First-principles data

We ran PET-MAD-S 1.6 (machine-learned potential) on cadmium(II) telluride (I4/mmm, No. 139) and found that its V/N is 28.2 Å^3/atom. As measured, CdTe (F-43m) has a volume of 34.01 Å³/atom (diffraction).

When Nb3W3Co6Cu (Cm) is calculated with PET-OMat-S (machine-learned potential), the V/N is 13.4 Å^3/atom.

When SbTaS4 (P-6m2) is calculated with rVV10, the bulk modulus K is 45 GPa.

We ran GGA-PBE on KZnLaH6 (P3m1, No. 156) (+1.5% shear strain between [0001] and [1-100]) and found that its energy relative to the unstrained structure is 0.268 meV atom⁻¹ and its τ is 0.474 GPa.

When CuGaBr4 (C2/m, No. 12) (-1% uniaxial strain along [010]) is calculated with PBE+D3(BJ), the V/N is 24.6 Å^3/atom.

We ran PW91 on RbScCuN2 (P-4m2, No. 115) (+3.6% shear strain between [100] and [001]) and found that its average DOS within approximately ±0.2 eV of the Fermi level is 0.699 states/eV per atom and its largest on-site spin moment is 0.000 Bohr magnetons.

When zirconium(IV) silicate (P321, No. 150) is calculated with r²SCAN, the harmonic average of the effective mass of holes over crystal directions is 1.548 m0.

When CoSe (P63/mmc) (-2.4% uniaxial strain along [0001]) is calculated with LDA (remark: doubtful), the average electron speed at the Fermi level is 3.407 10⁵ m/s.